Calculated properties

r²SCAN+rVV10 gives Cs3C14 (P-1, triclinic) a V/N of 13.0 Å3/atom.
r2SCAN meta-GGA predicts that Li7CuGa8Te16 (P-4) has a V/N of 29.6 Å3/atom.
r2SCAN meta-GGA predicts that Fe2RuIr (Fm-3m) has a V/N of 13.2 Å3/atom.
revTPSS predicts that ThGa (I41/amd, tetragonal) has a V/N of 24.9 Å3/atom. In experiments on ThGa (Pnma), the volume is 25.58 Å³/atom (diffraction).
DFT (PBEsol) gives TaNiP (Pnma) a V/N of 12.6 Å3/atom.
r²SCAN+rVV10 gives Ga4Si7P12Te4 (P-43n) a V/N of 18.9 Å3/atom.
r2SCAN meta-GGA predicts that SrCaBiTaO6 (R3, rhombohedral) has a V/N of 14.6 Å3/atom.
r²SCAN+rVV10 gives AgMgBeAlTe4 (I-4, tetragonal) a V/N of 28.7 Å3/atom.
r2SCAN meta-GGA predicts that W2Ru5BeB2 (P4/mbm, tetragonal) has a V/N of 11.8 Å3/atom.
r²SCAN+U+rVV10 predicts that Cu5GaRuV6O23 (P21, monoclinic) has a V/N of 11.2 Å3/atom.
r2SCAN meta-GGA gives LiMo10N12 (P-31m, trigonal) a V/N of 10.1 Å3/atom.
r²SCAN+rVV10 predicts that Li4Hg16Cd13Mn2Se32 (Cmm2, orthorhombic) has a V/N of 27.6 Å3/atom.
DFT (PBEsol) predicts that spinel GaV2O4 (Fd-3m) has a V/N of 10.2 Å3/atom.
r²SCAN+rVV10 predicts that Rh2Bi (P63/mmc, hexagonal) has a V/N of 16.9 Å3/atom.
r2SCAN meta-GGA predicts that Pd2O3 (Cmmm, orthorhombic) has a V/N of 11.6 Å3/atom.
r2SCAN meta-GGA predicts that La4SiTe3 (Cmmm, orthorhombic) has a V/N of 33.6 Å3/atom.